First-principles data

Within PBE, La2O6ScY [P3m1, #156] is found to have a volume of 14.7 Å³ per atom. Within PET-MAD-S 1.6 (machine-learned potential), HfNbSi2C4 [P3m1] (+0.75% uniaxial strain along [0001]) is found to have a volume of 12.8 Å³ per atom. InBiGaAlSb4 [C2] was studied in PET-OMAD-S (machine-learned potential), where its volume equals 33.5 Å³ per atom. Within PBE, FeNaO2 [C2/m, #12] (+0.75% (001) biaxial strain) is found to have a volume of 11.0 Å³ per atom. In the lab, unstrained FeNaO2 (Pna21) shows a volume of 13.60 Å³/atom (diffraction). Hf2S6V [C2/m, #12] was studied in PBE+D3(BJ), where its volume equals 19.9 Å³ per atom. YCl3 [Pm-3m] was studied in PBEsol, where its volume equals 35.5 Å³ per atom. Experimentally, YCl3 (C2/m) has a volume of 31.05 Å³/atom (diffraction). Within SevenNet-l3i5 (machine-learned potential), Cd2Mg3Se2Te3 [Cm, #8] is found to have a volume of 32.3 Å³ per atom. Se [Pm-3m, #221] was studied in PET-OMAD-S (machine-learned potential), where its volume equals 21.6 Å³ per atom. Experimentally, Se (P21/c) has a volume of 29.25 Å³/atom (150 K, diffraction). Within LDA, EuSe4SiZn [Ama2, #40] is found to have a volume of 23.6 Å³ per atom. Ag2InSb [I4/mmm, #139] (at 4 GPa) was studied in PET-OMat-S (machine-learned potential), where its volume equals 21.1 Å³ per atom. FNa2P [P3, #143] ([0001] axis strained uniaxially by -1.5%) was studied in PBEsol, where its volume equals 18.6 Å³ per atom. Au2GeS4Zn [I-42m, #121] was studied in r²SCAN, where its volume equals 21.2 Å³ per atom. Within PBEsol, FeNbO6Sr2 [P4/mmm, #123] (+3% (110) biaxial strain) is found to have a volume of 12.7 Å³ per atom. Within PBEsol, Au2CuSn [Pmm2, #25] is found to have a volume of 17.2 Å³ per atom. MoCoAl10 [R-3] (+1.6% biaxial strain in the (0001) plane) was studied in PET-OMat-S (machine-learned potential), where its volume equals 15.4 Å³ per atom. GeHf3O8 [P4/mmm, #123] was studied in r²SCAN, where its volume equals 10.4 Å³ per atom.